## tetragonal InLuLi₂O₄ (I4̄m2, tetragonal)
GGA-PBE results
c13: 72.22 GPa
c33: 66.81 GPa
c44: 69.06 GPa

## cubic ordered LiTa₀.₅Nb₀.₅O₃ (Fm3̄m, cubic), pressure: 7.5 GPa
WC results
computed bandgap energy: 2.1 eV

## cubic TiSrO₃ (Pm3̄m, cubic), +2% uniaxial strain parallel to [001]
r²SCAN+D3(BJ) results
computed bandgap energy: 2.2 eV
expt.: unstrained TiSrO3 (Pm-3m): band gap = 3.2 eV (powder, photoelectrochemical photocurrent spectrum)

## ZnSiO₃ ilmenite
PBEsol+U results
atomic volume: 9 Å^3/atom
expt.: ZnSiO3 (C2/c): volume = 11.05 Å³/atom (diffraction)